Calculated properties

At the SevenNet-l3i5 (machine-learned potential) level, tetragonal hafnium oxide ((001) biaxial strain, ε = +0.8%) shows a cell volume per atom of 11 Å³/atom. When unstrained HfO2 (P21/c) is measured, the volume is 11.53 Å³/atom (diffraction).
At the SevenNet-0 (machine-learned potential) level, LaScTa2O8 (Cm) (-1.5% uniaxial strain along [001]) shows a cell volume per atom of 14 Å³/atom.
According to PBEsol, SnHf3Se8 (P-4) has a cell volume per atom of 31 Å³/atom.
At the PBEsol level, stannite-type copper manganese tin sulfide ((001) biaxial strain, ε = +1.5%) shows a cell volume per atom of 20 Å³/atom.